Simulation summary

Crystal  Space group  System  measured  Method  Remark  Result
fcc calcium metal  -  biaxially strained by -3% in the (001) plane  unstrained Ca (fc cubic, Fm-3m): density = 1.55 g/cm³ (293 K)  PBEsol  -  volumetric mass density 1.683 g/cm^3; average nearest-neighbor distance ⟨dNN⟩ 3.741 Å; minimum distance from Ca to its nearest neighbors 3.741 Å; maximum distance from Ca to its first-shell neighbors 3.870 Å; εzz (z normal to the (001) plane) 3.545 %
ceria (cerium(IV) oxide)  -  P = 2.5 GPa  -  PBEsol  -  lowest Γ-point phonon frequency excluding acoustic modes (imaginary reported as negative) 290.0 cm^-1
tantalum metal (Ta)  Im3̄m  biaxially strained by +1% in the (001) plane  unstrained Ta (Im-3m): resistivity = 12.45 μΩ cm (293 K), electron–phonon coupling constant = 0.78 (inversion of superconducting tunnelling spectra); unstrained Ta (bcc, Im-3m): resistivity = 12.5 μΩ cm (293 K)  r2SCAN  -  ρph(300 K) in the ab plane 15.24 μΩ-cm; 300 K lattice-scattering resistivity along c 14.62 μΩ-cm; electron-phonon interaction constant lambda 1.045; mean free path of electrons at room temperature 3.252 nm
ε-TiH2  I4/mmm  at 3 GPa  -  PBEsol  without LO-TO splitting  highest-frequency Γ mode without LO–TO splitting 1401 cm^-1
β-trilithium nitride  -  +1.5% axial strain in the [11̄00] direction  -  PET-MAD-S 1.6+D3(BJ) (machine-learned potential)  -  E(ε) − E(0) 0.634 meV/atom; σ_uniaxial (tensile > 0) 1.713 GPa
WAl₅  P6₃22  -  -  r2SCAN  doubtful: it includes the strain energy of another functional's geometry  E_f -0.2 eV atom⁻¹
L10 TiGa  -  -  -  LDA  -  resistivity–mean free path product in the basal plane 8.252 10⁻¹⁶ Ω m²; ρλ figure of merit for c-axis transport 12.30 10⁻¹⁶ Ω m²
CdPt  P6̄m2  -  -  rSCAN  -  electronic density of states near the Fermi level (within about 0.2 eV) 0.498 states/eV per atom; average vF 7.373 10⁵ m/s
YPd₂Si₂  I4/mmm  -  -  PBEsol  -  electronic density of states near the Fermi level (within about 0.2 eV) 0.498 states/eV per atom; direction-averaged Drude plasma frequency 5.428 eV; intraband plasma energy for polarisation parallel to the basal plane 4.620 eV; ħω_p,c 6.759 eV; ⟨ρλ⟩ (orientational average) 11.03 10⁻¹⁶ Ω m²; resistivity–mean free path product in the basal plane 14.42 10⁻¹⁶ Ω m²
AlWCN  P3m1  -  -  PBEsol  -  lowest Γ-point phonon frequency excluding acoustic modes (imaginary reported as negative) 141.4 cm^-1
MgZnO2  P4/mmm  -1.2% biaxial strain in the (001) plane  -  MS2  -  mean atomic volume 9 A^3/atom
V3HfCN3  P4mm  -  -  SevenNet-0 (machine-learned potential)  -  mean atomic volume 10 A^3/atom
BeHfSi  P63/mmc  -  -  PBEsol  -  bulk modulus B0 155 GPa
Sc2GaN3  P-3m1  -  -  WC  -  calculated band gap 0.7 eV
HfAu₂Ga  Fm3̄m  -  -  LDA  without LO-TO splitting  highest-frequency Γ mode without LO–TO splitting 122 cm^-1
ordered NaI₀.₇₅Cl₀.₂₅  Pm3̄m  -  -  PBEsol  -  harmonic mean of the directional hole effective masses 0.803 m_e; modulus of rigidity (Hill average) 9.81 GPa; aggregate Young's modulus Y (VRH) 24.92 GPa; Poisson's ratio (Voigt–Reuss–Hill average) 0.271; polycrystalline longitudinal sound velocity 3.012 km/s; transverse sound velocity vt of the polycrystalline aggregate 1.689 km/s
3C-carborundum  -  -  hole mass = 0.45 m_e (3C)  r2SCAN  -  harmonic mean of the directional hole effective masses 0.478 m_e
gallium(III) nitride (GaN)  -  -  volume = 11.52 Å³/atom (diffraction)  AM05  -  mean atomic volume 12 A^3/atom
rock-salt zirconium mononitride  -  P = 5 GPa  ZrN (Fm-3m) at ambient pressure: band gap = 0 eV (a metal, no gap)  PBEsol  -  calculated band gap 0.0 eV
rhombohedral germanium monotelluride  -  biaxially strained by +2% in the (0001) plane  -  r2SCAN  -  calculated smallest direct gap 0.818 eV
Ta3Al5  P4/mmm  -  -  PET-OMat-S (machine-learned potential)  -  modulus of rigidity (Hill average) 65.96 GPa; aggregate Young's modulus Y (VRH) 171.1 GPa; single-crystal elastic constant C11 188.7 GPa; single-crystal elastic constant C12 143.4 GPa; single-crystal elastic constant C13 98.62 GPa; single-crystal elastic constant C33 206.7 GPa
cubic tripotassium antimonide  -  -  band gap = 1.4 eV (cubic, p-type photocathode)  PBE+SOC  -  calculated band gap 0.8 eV
InAl₂As₃  I4̄m2  in the unit cell of GaAl₂As₃  -  HSE06  -  calculated band gap 2.0 eV
GaAl₂PN₂  P3m1  -  -  PBEsol  -  Debye temperature (elastic) 549.5 K
rock-salt lithium chloride  -  -  shear modulus = 19.26 GPa (rock salt, 295 K, Hill average of measured single-crystal constants, ultrasonic pulse), Young's modulus = 47.97 GPa (NaCl structure, polycrystal, 298 K, Voigt-Reuss-Hill average of single-crystal constants, from single-crystal elastic constants), C11 = 49.4 GPa (single crystal, 300 K), C12 = 22.8 GPa (NaCl structure, single crystal, 298 K, adiabatic, ultrasonic), C44 = 24.95 GPa (B1, single crystal, 298 K, adiabatic), Poisson's ratio = 0.217 (rock salt, 300 K, Hill average of single-crystal constants, ultrasonic pulse)  PBEsol  -  modulus of rigidity (Hill average) 23.71 GPa; aggregate Young's modulus Y (VRH) 58.07 GPa; single-crystal elastic constant C11 63.48 GPa; single-crystal elastic constant C12 20.95 GPa; single-crystal elastic constant C44 25.50 GPa; Poisson's ratio (Voigt–Reuss–Hill average) 0.225
hexagonal Li3Sb  P63/mmc  -  -  PBEsol  -  bulk modulus B0 30 GPa
A15 Mo₃Al  -  P = 3 GPa  -  PBEsol  -  electron-phonon interaction constant lambda 0.283; mean free path of electrons at room temperature 8.461 nm
NaSrP  P6̄2m  -  -  PBEsol  -  mean atomic volume 25 A^3/atom
cadmium(II) telluride (CdTe)  -  -  volume = 34.01 Å³/atom (diffraction)  PET-OMat-S+D3(BJ) (machine-learned potential)  -  mean atomic volume 35 A^3/atom
Ru₂Pt  P3̄m1  -  -  PBEsol  -  mean atomic volume 14 A^3/atom
CsCl-type RuSi  Pm-3m  -0.75% uniaxial strain along [110]  -  PBEsol  -  lowest Γ-point phonon frequency excluding acoustic modes (imaginary reported as negative) 222.0 cm^-1
rock-salt hafnium monocarbide  Fm3̄m  -  -  rev-vdW-DF2  -  electronic density of states near the Fermi level (within about 0.4 eV) 0.146 states/eV per atom